Simulation summary

compound & symmetry & theory & atomic volume [Å^3/atom] & observed \\
\hline
triclinic Ga$_4$B$_2$Sb$_5$P & P1 & DFT-LDA & 22.2 & - \\
orthorhombic Ca$_3$MgCdO$_5$ & Imm2 & MACE-MPA-0 (machine-learned potential) & 13.1 & - \\
orthorhombic ordered Sn$_{0.5}$Ge$_{0.5}$O$_2$ & Cmmm & GGA-PBE & 11.1 & - \\
hexagonal Li$_2$AgP & P6$_3$/mmc & PET-OMAD-S (machine-learned potential) & 15.0 & - \\
orthorhombic Ca$_3$GeO & Imma & MACE-MPA-0 (machine-learned potential) & 21.7 & Ca3GeO (Pm-3m): volume = 21.14 Å³/atom (diffraction) \\
monoclinic Co$_2$CuAl & C2/c & EAM (force field) & 12.5 & - \\
zincblende CdS & - & PBE+D3 & 25.3 & volume = 24.81 Å³/atom (diffraction) \\
L12 Fe$_3$Ni & Pm$\bar{3}$m & EAM (force field) & 11.6 & - \\
SnGeSeTe & R3m & SevenNet-l3i5 (machine-learned potential) & 28.6 & - \\
orthorhombic CaBi$_2$ & Cmcm & GGA-PBEsol & 29.8 & volume = 30.82 Å³/atom (diffraction) \\
cubic Ge$_5$C$_3$ & P$\bar{4}$3m & optB88-vdW & 15.2 & - \\
CoNi & R-3m & PET-OMat-S (machine-learned potential) & 10.8 & - \\
hexagonal NiFe$_2$Co & P$\bar{6}$m2 & GGA-PBE & 11.3 & - \\
ZrPI & P3m1 & r2SCAN+rVV10 & 28.0 & - \\
Na3Au & Fm-3m & GGA-PBEsol & 23.7 & - \\
rhombohedral CdBe$_4$S$_3$Se$_2$ & R3m & r2SCAN meta-GGA & 17.5 & - \\